Simulation summary

[r²SCAN] TaNbMo2As8 in P1, no. 1: average volume per atom = 17.6 Å³/atom
[GGA-PBE] MgZnSSe in R3m, no. 160: average volume per atom = 23.4 Å³/atom
[rev-vdW-DF2] α-germanium selenide in Pnma, no. 62: average volume per atom = 23.6 Å³/atom; vs expt.: volume = 22.57 Å³/atom (diffraction)
[r²SCAN] molybdenum mononitride in P63/mmc, no. 194: average volume per atom = 10.0 Å³/atom; vs expt.: MoN (P63mc): volume = 10.01 Å³/atom (diffraction)